Calculated properties

Experimentally, unstrained Si3N4 (α, P31c) has a density of 3.2 g/cm³ (300 K). Experimentally, unstrained Si3N4 (α, hexagonal, P31c) has a = 7.8 Å.
Task: estimate the DFT (PBEsol) result for α-trisilicon tetranitride in #159 ((11-20) biaxial strain, ε = -0.5%).
Answer: unit-cell edge length a 7.751 angstrom, unit-cell parameter c 5.607 angstrom, density ρ 3.181 g cm⁻³, mean NN distance 1.728 angstrom, shortest center-to-vertex distance in the Si coordination polyhedron 1.721 angstrom and maximum first-shell Si–neighbour separation r_max 1.749 angstrom

Q: What does DFT (PBE) give for Cu2Mg in #139 (remark: doubtful)?
A: The unit-cell parameter c is 8.871 angstrom.

Experiment gives OsB2 (Pmmn) at ambient pressure a band gap of 0 eV (a metal, no gap).
Task: estimate the DFT (PBEsol) result for orthorhombic OsB2 in Pmmn (at 8 GPa).
Answer: calculated E_g 0.0 eV

Experiment gives unstrained Ga2CoMn (Fm-3m) a saturation moment per atom of 0.335 μB (5 K, magnetometry).
Task: estimate the DFT (PBE) result for Ga2CoMn in #139 (-1.5% uniaxial deformation along [001]).
Answer: magnetic moment 0.0 μ_B/atom

Task: estimate the DFT (PBEsol) result for ordered Hf0.5Zr0.5Ni3 in #187 ((10-10) biaxial strain, ε = -1%).
Answer: V/N 12 A^3/atom

Q: What does DFT (PBEsol) give for Ga2InN3 in I4/mmm?
A: The V/N is 11 A^3/atom.

Task: estimate the rev-vdW-DF2 result for ScGe2SbSe5 in #156.
Answer: calculated smallest valence-to-conduction band gap at the same k-point 0.656 eV

Q: What does DFT (PBE) give for AgNb in #65 (in the MoAg lattice)?
A: The density of states within about 0.2 eV of the Fermi energy is 0.696 states/eV per atom.

Q: What does PW91 give for NbCuKN2 in #115 ((100) biaxial strain, ε = +1.6%)?
A: The density of states within about 0.2 eV of the Fermi energy is 0.541 states/eV per atom.

Task: estimate the PW91 result for NiPt3Ge2Si2 in #6 ((001) biaxial strain, ε = -4.5%).
Answer: density of states within about 0.2 eV of the Fermi energy 0.331 states/eV per atom

Q: What does DFT (PBE) give for HfSmSi in #139 (4 GPa)?
A: The magnetic moment is 2.1 μ_B/atom.

Task: estimate the DFT (PBE) result for MoTiPb2O6 in #225 (remark: doubtful).
Answer: magnetic moment 0.1 μ_B/atom

Task: estimate the DFT (PBEsol) result for scandium orthoaluminate in #140 (6 GPa).
Answer: calculated E_g 2.7 eV

Q: What does DFT (r2SCAN) give for Ta6CN2 in P312 (+0.8% biaxial strain in the (10-10) plane)?
A: The density of states within about 0.2 eV of the Fermi energy is 0.288 states/eV per atom, the E_strained − E_unstrained is 2.970 meV per atom and the mean in-plane stress σ_∥ (positive = tensile) is 4.424 GPa.

Task: estimate the DFT-LDA result for ordered Sn0.75Si0.25C in #215 ((001) biaxial strain, ε = +1.6%).
Answer: calculated E_g 1.5 eV

Q: What does DFT (PBEsol) give for ordered In0.4Ga0.6Sb in #119 ((001) biaxial strain, ε = +2.4%)?
A: The V/N is 32 A^3/atom.

Experimentally, unstrained SnZnLi2Se4 (monoclinic, Pc) has a band gap of 1.87 eV.
Task: estimate the hybrid DFT (HSE06) result for SnZnLi2Se4 in #82 (under biaxial strain of +2% in the (001) plane, other dimensions fixed).
Answer: calculated E_g 2.4 eV

Task: estimate the PBEsol+D3(BJ) result for CuTe2I in #14 (remark: doubtful).
Answer: hole effective mass (harmonic mean over directions) 0.777 m_0

Experiment gives ZrSiO4 (zircon, I41/amd) a formation enthalpy of -2033.4 kJ/mol (298 K).
Task: estimate the DFT (PBE) result for ZrSiO4 in R-3m.
Answer: enthalpy of formation -2.9 eV atom⁻¹

Experiment gives Cu2HgI4 (I-42m) a band gap of 1.96 eV (film, optical measurement).
Task: estimate the DFT (PBEsol) result for β-cuprous mercuric iodide in #121 ((100) biaxial strain, ε = -1.2%).
Answer: calculated E_g 0.6 eV

Task: estimate the PBE+D3(BJ) result for arsenic(V) fluoride in #87 ((001) biaxial strain, ε = -0.8%).
Answer: E_strained − E_unstrained 0.705 meV per atom and mean in-plane stress σ_∥ (positive = tensile) -0.180 GPa

Q: What does revPBE give for Ga2GeSiO7 in Cm (remark: doubtful: it includes the strain energy of another functional's geometry)?
A: The enthalpy of formation is -1.8 eV atom⁻¹.

Task: estimate the DFT (PBEsol) result for MnFePtNi in Pmmm (-3% uniaxial strain along [001]).
Answer: unit-cell edge length a 3.684 angstrom, b 3.706 angstrom, unit-cell parameter c 3.570 angstrom, density ρ 12.42 g cm⁻³, mean NN distance 2.565 angstrom and shortest center-to-vertex distance in the Pt coordination polyhedron 2.565 angstrom

Task: estimate the HSE03 result for La2TiFeO6 in R-3.
Answer: largest on-site spin moment 3.636 μB

Task: estimate the rev-vdW-DF2 result for NbFeS4 in #10.
Answer: unit-cell edge length a 5.496 angstrom, b 3.323 angstrom, unit-cell parameter c 5.739 angstrom, density ρ 4.389 g cm⁻³, mean NN distance 2.329 angstrom and lattice angle β of the conventional cell 91.38 °

Q: What does PET-MAD-S 1.6 (machine-learned potential) give for LaHO2 in P21/m (-3% biaxial strain in the (001) plane)?
A: The E_strained − E_unstrained is 10.30 meV per atom and the mean in-plane stress σ_∥ (positive = tensile) is -4.252 GPa.

Task: estimate the DFT (r2SCAN) result for ZrSi3O8 in Fmm2 (+3% biaxial strain in the (100) plane).
Answer: maximum first-shell Si–neighbour separation r_max 1.631 angstrom and strain perpendicular to the (100) plane -2.949 %

Task: estimate the HSE06+D3(BJ) result for CdMgHF3 in #63 (under biaxial strain of +1.5% in the (001) plane, other dimensions fixed).
Answer: calculated smallest valence-to-conduction band gap at the same k-point 6.178 eV

Q: What does DFT (PBE) give for TaHfC in #160?
A: The density of states within about 0.2 eV of the Fermi energy is 0.602 states/eV per atom and the mean carrier speed at the Fermi energy is 4.192 10⁵ m/s.

Task: estimate the HSE06@PBE result for ordered RbTa0.5Nb0.5O3 in #225 (in the K2TaNbO6 lattice).
Answer: calculated E_g 3.6 eV

Task: estimate the DFT (r2SCAN) result for a 2D form of ordered In0.5Ga0.5Se.
Answer: calculated E_g 1.8 eV

Task: estimate the PBE+D3(BJ) result for ordered HfSTe0.5Se0.5 in #156 ((0001) biaxial strain, ε = +1.2%).
Answer: calculated E_g 0.0 eV